First-principles data

With DFT-PBEsol, we obtain for GaIn₄N₅ [Imm2, No. 44] a volume of 14.6 Å³/atom.

With PET-OMAD-S (machine-learned potential), we obtain for Al₃CuRh₂ [P4/mmm, No. 123] a volume of 13.0 Å³/atom.

With MACE-MPA-0 (machine-learned potential), we obtain for Co₄HfSi₄Ta [Cmmm, No. 65] a volume of 13.0 Å³/atom.

Calculations on MoRu₂Sc₃ [P4/mmm, No. 123] with PET-OMAD-S (machine-learned potential) yield a volume of 16.5 Å³/atom.

With DFT-PBEsol, we obtain for AgCuAl6 [P4/mmm] a volume of 15.6 Å³/atom.

With PBEsol+D3, we obtain for AgBaBiSr [F4̄3m, No. 216] (2 GPa) a volume of 31.2 Å³/atom.

With GFN1-xTB (tight binding), we obtain for Al₃AsP₂ [P3m1, No. 156] (+2.25% (0001) biaxial strain) a volume of 22.2 Å³/atom.

With DFT-HSE06, we obtain for CuLu₃O₆ [P1̄, No. 2] ([100] axis strained uniaxially by +3%) a volume of 12.4 Å³/atom.

Calculations on Cu₂O₂S₂Sr₂Zn [I4/mmm, No. 139] with DFT-r2SCAN yield a volume of 15.7 Å³/atom.

Calculations on IrRu [C2/m, No. 12] with TM yield a volume of 13.8 Å³/atom.

Calculations on Al2NP [R3m] (-4.5% biaxial strain in the (0001) plane) with DFT (LDA) yield a volume of 13.7 Å³/atom.

Calculations on RbSi [P3m1, No. 156] with r²SCAN+D3(BJ) yield a volume of 36.2 Å³/atom. Experimentally, RbSi (P-43n) has a volume of 34.66 Å³/atom (293 K, diffraction).

With r²SCAN+rVV10, we obtain for CuIrS₂ [P2₁/m, No. 11] a volume of 18.1 Å³/atom.

With DFT-PBEsol, we obtain for Cu₃Si [P6₃/mmc, No. 194] a volume of 11.5 Å³/atom.

With DFT-HSE06, we obtain for Ba₂CaSe₆Ta [C2/m, No. 12] a volume of 29.1 Å³/atom.

With MACE-MPA-0 (machine-learned potential), we obtain for TiCuAl [Imma] a volume of 14.7 Å³/atom.

With MS-B86bl, we obtain for HfInTiZn [P4mm, No. 99] (+1.2% (001) biaxial strain) a volume of 18.4 Å³/atom.

Calculations on ZrSi2-type HfSi₂ (4 GPa) with vdW-DF3-opt1 yield a volume of 15.7 Å³/atom. As measured, HfSi2 (Cmcm) at ambient pressure has a volume of 16.23 Å³/atom (diffraction).

Calculations on AsCl₂F [Cm, No. 8] (4.5 GPa) with r²SCAN+D3(BJ) yield a volume of 20.3 Å³/atom.

With DFT-r2SCAN, we obtain for InSiTe₄TlZn [I222, No. 23] a volume of 30.9 Å³/atom.

Calculations on CsIn₂O₂Rb [Cm, No. 8] with DFT-HSE06 yield a volume of 27.0 Å³/atom.

With DFT (LDA), we obtain for Mg₂SSe [I4̄2d, No. 122] a volume of 24.1 Å³/atom.

Calculations on NbTa2W3 [Amm2] with DFT-PBEsol yield a volume of 16.5 Å³/atom.

Calculations on MgCu2SnSe3Te [Cm] with DFT-HSE06 yield a volume of 25.7 Å³/atom.